Computed values

LDA predicts that C substituting for N (next to 1 Al and 3 Ga) in GaAlN2 (R3m) (1 in 16) has a computed width of the largest electronic gap close to EF of 2.181 eV and a computed energy separation between the highest filled and lowest empty states of 0.000 eV. HSE06 predicts that the point defect P_O (site 2 of 3) in SnSrO3 (P21/m, No. 11) (1 out of 18) has a computed width of the largest electronic gap close to EF of 1.713 eV, a computed energy separation between the highest filled and lowest empty states of 1.713 eV, a total magnetization of the cell of 1 μB and a maximum spin magnetic moment on a single atom of 0.504 μB. Measurements on undoped SnSrO3 (Pnma) find a band gap of 3.88 eV (powder, optical absorption edge). BLYP predicts that the point defect V_Te^0 (site 3 of 3) in a sheet of Bi2Te3 (supercell of 30 atoms) has a computed width of the largest electronic gap close to EF of 0.728 eV and a computed energy separation between the highest filled and lowest empty states of 0.728 eV. HSE06 gives AlIn2Sc3N6 (Pmm2, No. 25) a computed width of the largest electronic gap close to EF of 2.457 eV and a computed energy separation between the highest filled and lowest empty states of 2.457 eV. HSE06 predicts that the point defect Y_Sr in CuSrTeF (P4/nmm, No. 129) (with 25% yttrium) has a computed width of the largest electronic gap close to EF of 1.464 eV, a computed energy separation between the highest filled and lowest empty states of 0.506 eV, a total magnetization of the cell of 1 μB and a maximum spin magnetic moment on a single atom of 0.360 μB. PBE0 predicts that Cs2TlTiBr6 (I4/mmm) (remark: doubtful) has a computed width of the largest electronic gap close to EF of 3.300 eV and a computed energy separation between the highest filled and lowest empty states of 3.300 eV. r2SCAN+D4 predicts that the point defect V_In^0 (site 2 of 3) in Al4In3P6As (Cm, No. 8) (supercell of 42 atoms) (remark: doubtful: the moment doesn't fit the electron count, so bands are partly filled on this k-mesh) has a computed width of the largest electronic gap close to EF of 1.235 eV and a computed energy separation between the highest filled and lowest empty states of 0.000 eV. GW (G₀W₀@PBEsol) predicts that thortveitite-type In2Ge2O7 (C2/m, No. 12) has a computed width of the largest electronic gap close to EF of 3.719 eV and a computed energy separation between the highest filled and lowest empty states of 3.719 eV. Experiment gives it a band gap of 4.43 eV.